Crystal; Symmetry; Case; measured; Theory; Result
spinel MgGa2O4; -; P = 6 GPa; -; DFT-r2SCAN; calculated band gap 4.32 eV
tetragonal lead tin mercury telluride (Pb2SnHgTe4); P4/mmm; -; -; MACE-MPA-0 (machine-learned potential); energy relative to the P4mm order -1.212 meV/atom
orthorhombic hafnium titanium molybdenum silicide (Hf2TiMoSi4); Pmm2; -; -; DFT-PBEsol; energy of formation -0.44 eV per atom
cubic Mg4GeSiO8; F-43m; -; -; DFT-PBEsol; "elastic constant C44 121.2 GPa; Poisson's ratio (Hill average) 0.243; longitudinal speed of sound in a polycrystal 9.007 km/s; transverse speed of sound in a polycrystal 5.250 km/s; elastic Debye temperature 811.7 K"
tetragonal intermetallic CoCuAl2; P4/mmm; [100] axis strained uniaxially by +1.5%; -; SevenNet-0 (machine-learned potential); "energy relative to the unstrained cell 0.608 meV/atom; uniaxial stress, positive in tension 1.003 GPa"
rhombohedral CsGeI3; R3m; ε_biax = -1% in the (11-20) plane; -; DFT-PBEsol; "hole mass (harmonic mean over directions) 0.138 m_e; energy relative to the unstrained cell 0.706 meV/atom; mean in-plane stress, positive in tension -0.278 GPa"
orthorhombic lead strontium zirconium oxide (PbSrZr2O6); Amm2; in the BaSrZr2O6 lattice; -; HSE06@PBE; calculated smallest direct gap 5.044 eV
InGa3As2Sb2; Cmm2; -1% biaxial strain in the (001) plane; -; SevenNet-0 (machine-learned potential); "energy relative to the unstrained cell 1.048 meV/atom; mean in-plane stress, positive in tension -0.595 GPa"
orthorhombic titanium vanadium cobalt silicide (TiVCo2Si2); Pmn2_1; -; -; DFT-r2SCAN; calculated band gap 0.00 eV
cubic intermetallic AuGa2; Fm-3m; -; volume 18.57 Å³/atom (diffraction); revPBE+D3(BJ); volume 18.8 Å³ per atom
TaWCrC; P-3m1; P-3m1 order with 17% unlike pairs; -; MACE-MPA-0 (machine-learned potential); energy relative to the P-3m1 order with 0% unlike pairs -0.469 meV/atom
t-ZrO2; -; ε_biax = -0.75% in the (110) plane; unstrained ZrO2 (tetragonal, P42/nmc): a = 5.11 Å (face-centred fluorite-type cell), density 6.1 g/cm³ (high-temperature form); DFT-PBE; "lattice constant a 3.615 Å; lattice constant c 5.241 Å; density 5.976 g/cm³; mean distance to the nearest neighbour 2.080 Å; shortest distance from O to its first shell of neighbours 2.080 Å; longest distance from O to its first shell of neighbours 2.080 Å"